Computed values

compound  symmetry  system  theory  remark  result  measured
Ti9Nb  P-6m2  at 5 GPa  DFT (r2SCAN)  -  atomic volume 16.8 Å³ per atom  -
intermetallic MnFePt2  #119  -1% strain applied along the [001] axis  RPBE  -  net magnetic moment μ 0.13 μB per atom  -
ordered Mg0.25Zn0.75O  #156  ε_biax = -1.2% in the (11-20) plane  AM05  -  electron effective mass m* 0.22 mₑ  -
ordered MoS0.25Te1.75  #8  ε_biax = +1% in the (001) plane  rev-vdW-DF2  -  atomic volume 24.9 Å³ per atom  -
Pd6Ge2Si  #174  -  DFT (r2SCAN)  doubtful: it includes the strain energy of another functional's geometry  formation energy -0.57 eV atom⁻¹  -
ZnB4In  #47  -  MACE-MPA-0 (machine-learned potential)  doubtful: it relaxed to a cell whose proportions differ from the given one's by over 8%  atomic volume 10.6 Å³ per atom  -
Heusler AuAgZn2  -  ε_biax = +2.4% in the (001) plane  SevenNet-l3i5 (machine-learned potential)  without LO-TO splitting  highest phonon wavenumber at q = 0 (without LO–TO splitting) 140 cm^-1  -
strontium lead titanium oxide (SrPbTi2O6)  #107  -0.75% strain applied along the [001] axis  MACE-MPA-0 (machine-learned potential)  -  atomic volume 12.7 Å³ per atom  -
ZrPbS  P4/nmm  -4.5% biaxial strain in the (001) plane  r2SCAN+rVV10  -  D(E_F) 0.367 states/eV per atom  -
Mn2NCl  P3m1  +1.2% biaxial strain in the (0001) plane  DFT (PBE)  -  atomic volume 13.6 Å³ per atom  -
magnesium thiochromite  #227  -  LAK  -  largest local spin magnetic moment μ_spin 3.056 μB  -
GST-124  -  nanosheet  DFT (LDA)  doubtful  electron affinity χ 4.34 eV  -
GeSi3  P3m1  at 2 GPa  DFT (PBEsol)  -  volumetric strain -2.144 %  -
scandium lead niobium oxide (ScPb2NbO6)  #38  -4.5% (100) biaxial strain, out-of-plane dimension fixed  DFT (PBEsol)  -  calculated minimum vertical band gap 2.398 eV  unstrained ScPb2NbO6 (alloy, Pm-3m): band gap 3.2 eV (optical absorption edge)
HfSSe  #12  -  PBE+D3(BJ)  doubtful  mean clamped-ion dielectric constant 10.83; n_avg (long-wavelength limit, mean over directions) 3.291  HfSSe (CdI2 type, P-3m1): electronic permittivity 9.8 (in the basal plane, 298 K, infrared reflectance)
B2NAs  #156  -  hybrid DFT (HSE06)  -  calculated minimum vertical band gap 0.274 eV  -